Pd3Se6S2 (space group R-3) by DFT-r2SCAN -> energy of formation -0.23 eV per atom
In₄AlSbAs₄ (space group #82) by DFT-HSE06 -> calculated least direct gap 0.75 eV, calculated band gap with spin-orbit coupling 0.60 eV, density 5.32 g/cm³, energy above competing phases 20 meV/atom
CsRh₄Zn₂As₂ (space group #123) by r2SCAN+rVV10 -> net moment 0.00 μB per atom
RbReO4 (space group Pnma), (111) surface by r2SCAN+rVV10 -> surface energy 0.27 J/m²
YTiSbO6 (space group P312) by r2SCAN+rVV10, averaged at 300 K -> mean hole mass 4.47 mₑ
Ti4Hg2InC3 (space group P3m1) by DFT-r2SCAN -> density 8.43 g/cm³, cohesive energy 5.17 eV/atom, states at Fermi level 0.326 per eV per atom
Mg₃FeO₄ (space group #221), pH: 7 by a Pourbaix diagram (r2SCAN+U, with tabulated energies of ions and oxides) -> driving force to decompose in water at pH 7 and 0 V 0.35 eV per atom, share of its atoms other than O and H that dissolve or leave as gas at pH 7 and 0 V 100 %, volume of the solids with oxygen that it turns into at pH 7 and 0 V, over its own 0.0
LiNiSi (space group P4/nmm) by DFT-r2SCAN -> bulk modulus 54 GPa
Ba3Zn3(TeO6)(PO4)2 (space group P321), (10-10) surface by r2SCAN+rVV10 -> semilocal electron affinity 1.93 eV, semilocal ionisation energy 5.66 eV
CaHf₇S₁₂ (space group #5) by DFT-r2SCAN -> net moment 0.00 μB per atom
Ti₃BO (space group #14), (104̄) face by DFT-r2SCAN -> surface energy 2.46 J/m²
MgMoO₄ (space group #2) by r2SCAN, Reuss's bound at 300 K -> Reuss bulk modulus at 300 K by r2SCAN 51.2 GPa
CaLaTaO₄F₂ (space group #15) by DFT-r2SCAN -> volume 14.5 Å³ per atom
CeIr3B (space group Pm-3m) by DFT-r2SCAN -> energy of formation -0.60 eV per atom
Sr6Mn2TiGe3O18 (space group P-3m1) by DFT-r2SCAN -> largest atomic moment 2.42 μB, magnetisation 0.00 T, lead of parallel spins over the best other order -18 meV per magnetic atom
Cs₂HfO₃ (space group #63) by DFT-HSE06 -> calculated band gap 5.43 eV
CoNi₁₂Ga₂Sb (space group #139) by DFT-r2SCAN -> density 9.37 g/cm³, energy above competing phases 30 meV/atom, cohesive energy 4.44 eV/atom, states at Fermi level 0.87 per eV per atom
TaNi4Be (space group R3m), (01-12) surface, no spin by DFT-r2SCAN -> surface energy 2.59 J/m²
Ca4Sc7ZrO16 (space group Pmc21) by DFT-r2SCAN -> volume 11.8 Å³ per atom
Ba4Sc8Ru3RhSb4 (space group Cmmm) by r2SCAN+rVV10 -> volume 26.0 Å³ per atom
CoIrGe₂ (space group #11) by DFT-r2SCAN -> energy of formation -0.21 eV per atom
TaW₂Co₂NiB₃ (space group #14) by DFT-r2SCAN -> bulk modulus 333 GPa
Cs₃TiS₃ (space group #12) by the study of doping limits (r2SCAN, against HSE06's band edges) -> n-type doping limit below the conduction-band bottom 0.08 eV, p-type doping limit above the valence-band top -1.12 eV
In₂Ga₃Sb₃As₂ (space group #44), (110) face by r2SCAN+rVV10 -> surface energy 0.80 J/m²
MgBe₂N₂ (space group #164) by DFT-HSE06 -> calculated least direct gap 6.56 eV
NiZn (space group #63) by DFT-r2SCAN -> density 8.66 g/cm³, energy above competing phases 132 meV/atom, cohesive energy 3.18 eV/atom, states at Fermi level 0.46 per eV per atom
Mg₄NiO₅ (space group #43) by r2SCAN+U -> calculated least direct gap 3.58 eV
Na8Al6H2Si6O27 (space group P1) by DFT-r2SCAN -> volume 13.6 Å³ per atom
La₅Y₃O₁₂ (space group #156), (112̄0) face by DFT-r2SCAN -> surface energy 1.32 J/m²
AlZr₂SiTe₂ (space group #115) by DFT-r2SCAN -> density 6.29 g/cm³, energy above competing phases 91 meV/atom, cohesive energy 4.83 eV/atom, states at Fermi level 0.24 per eV per atom
BiGeSe₂I (space group #12), (401̄) face by r2SCAN+D4 -> surface energy 0.26 J/m²
TlMn₁₅S₁₅Cl (space group #160) by DFT-HSE06 -> calculated band gap 1.19 eV